| formula | symmetry | system | measured | theory | computed band gap [eV] |
|---|---|---|---|---|---|
| TaMoVCrC$_{2}$ | P4mm, no. 99 | +1% uniaxial strain parallel to [110] | - | DFT-HSE06 | 0.00 |
| zincblende Si$_{0.5}$Ge$_{0.5}$ | F$\bar{4}$3m, no. 216 | under 1.5 GPa pressure | Si0.5Ge0.5 (alloy, amorphous): optical gap 1.45 eV (film, hydrogenated a-Si,Ge:H, about 50 at.% Ge, glow discharge, Tauc plot) | WC | 0.54 |
| Pb$_{2}$ZnSnS$_{4}$ | Pmm2, no. 25 | using the Pb$_{2}$CdSnS$_{4}$ cell parameters | - | DFT-r2SCAN | 0.00 |
| PdAg$_{7}$ | Fm$\bar{3}$m, no. 225 | - | - | DFT-HSE06 | 0.00 |
| Mg$_{2}$ScAl | P4/mmm, no. 123 | - | - | DFT-HSE06 | 0.00 |
| Sc$_{2}$CCl$_{2}$ | R$\bar{3}$m, no. 166 | - | - | HSEsol+SOC | 1.60 |
| BaZnO$_{2}$ | P3$_{1}$21, no. 152 | -2% uniaxial strain parallel to [1$\bar{1}$00] | - | optB88-vdW | 2.36 |
| ScAl2N3 | P-6m2 | +1.5% uniaxial strain along [1-100], other dimensions held | - | DFT-HSE06 | 3.62 |
| In$_{3}$GaSe$_{2}$S$_{2}$ | R3m, no. 160 | +2% biaxial (0001) strain at constant perpendicular cell length | - | N12-SX | 1.26 |
| Li$_{2}$Sn$_{2}$Se$_{3}$ | C2/m, no. 12 | - | - | B3PW91 | 1.10 |
| Ta$_{4}$Pd$_{3}$Pt$_{3}$ | Cmmm, no. 65 | - | - | DFT-HSE06 | 0.00 |
| RbMgP | P4/nmm, no. 129 | - | - | DFT-PBEsol | 1.57 |
| InSb | Cmcm, no. 63 | +3.6% biaxial (010) strain at constant perpendicular cell length | unstrained InSb (F-43m): band gap 0.16 eV | DFT-PBEsol | 0.00 |
| MnP-type PtSi | - | -1.5% (100) biaxial strain | unstrained PtSi (B31, Pnma): band gap 0 eV (a metal, no gap) | DFT-PBEsol | 0.00 |
| Ba3S2Te | P-3m1 | on the lattice of Pb3S2Te | - | r2SCANh | 1.70 |
| MgPb$_{2}$I$_{6}$ | C2/m, no. 12 | -1.5% uniaxial strain parallel to [010] | - | HSE06+D3(BJ) | 3.05 |
| cadmoselite (CdSe) | - | under 2 GPa pressure | CdSe (P63mc) at ambient pressure: band gap 1.7 eV (300 K) | WC | 0.58 |
| Cs2Pd2PtSe4 | Fmmm | -0.75% biaxial strain in the (010) plane | - | HLE17 | 1.23 |
| CaMgHfZrN$_{4}$ | P2/m, no. 10 | - | - | DFT (LDA) | 0.59 |
| RbCd$_{2}$BO$_{3}$Cl$_{2}$ | R32, no. 155 | - | - | DFT-HSE06 | 4.12 |
| La3PSe2 | C2/m | - | - | HSEsol | 0.00 |
| MgSnF$_{6}$ | Fm$\bar{3}$m, no. 225 | under 16 GPa pressure | - | LC-ωPBE | 14.47 |
| Pd$_{5}$Hg | Cmmm, no. 65 | - | - | DFT-HSE06 | 0.00 |
| ordered Mg$_{0.75}$Zn$_{0.25}$O | P$\bar{4}$3m, no. 215 | - | - | WC | 2.69 |